Calculated properties

cubic SZO in Pm-3m
functional: SevenNet-l3i5 (machine-learned potential)
mean atomic volume: 14.8 Å³/atom
lab value: SrZrO3 (Pnma): volume = 13.79 Å³/atom (diffraction)